Computed values

Formula, Symmetry, System, Method, Remark, Result, experimental value
TiSiC2, P63mc, +0.8% biaxial strain in the (11-20) plane, SCAN, -, volume 12 Å³ per atom, -
InBSb2, P3m1, -, PET-OMat-S (machine-learned potential), -, volume 26 Å³ per atom, -
AgZnPt2, P4/mmm, -3% biaxial strain in the (001) plane, MACE-MPA-0 (machine-learned potential), -, volume 15 Å³ per atom, -
BiNaPI, R3m, -, GGA-PBEsol, -, lowest optical phonon at the zone centre (negative if imaginary) 56.21 cm⁻¹, -
MoFeAs2, Pmn21, -, GGA-PBE, -, net magnetic moment 0.5 μB per atom, -
Au2Na2SeTe, P4mm, -, DFT-LDA, -, density 8.195 g/cm³; mean distance to the nearest neighbour 2.865 Å; lattice constant a 4.280 Å; lattice constant c 7.152 Å; mean distance from the Au site to its 12 nearest neighbours 2.995 Å, -
Hf2Zr2C3N, R-3m, -, PET-MAD-S 1.6 (machine-learned potential), -, bulk modulus 220 GPa, -
LaYAl2O6, I-42m, -, r²SCAN+D3(BJ), doubtful, hole mass (harmonic mean over directions) 1.120 m_e, -
GaIn2P3, I-4m2, -, PET-MAD-S 1.6 (machine-learned potential), -, volume 24 Å³ per atom, -
Ga2Zr3, P4/mbm, on the lattice of Nb3Ga2, GGA-PBE, -, mean distance to the nearest neighbour 2.574 Å; mean distance from the Zr site to its first shell of neighbours 2.723 Å, -
Sn4PbS5, I4/mmm, -, GGA-PBE, doubtful: the gap is so narrow that the bands may be crossed or inverted, calculated band gap 0.1 eV, -
RhAl3, P4/mmm, -, PET-OMat-S (machine-learned potential), -, lowest optical phonon at the zone centre (negative if imaginary) 63.99 cm⁻¹, -
B1 scandium arsenide, -, -, HSE, -, calculated band gap 0.0 eV, "band gap = 0 eV (metallic, no gap)"
SnGeSe2, -, "atomically thin sheet, +1.2% biaxial strain in its plane", HSEsol, -, calculated smallest direct gap 1.742 eV, -
GeSi6C7, I-4m2, -3% biaxial strain in the (100) plane, GGA-PBEsol, -, calculated smallest direct gap 0.877 eV, -
FeBi2ScO6, R3, +1.5% biaxial strain in the (0001) plane, PET-OMat-S (machine-learned potential), not the ground state, lowest optical phonon at the zone centre (negative if imaginary) 74.69 cm⁻¹, -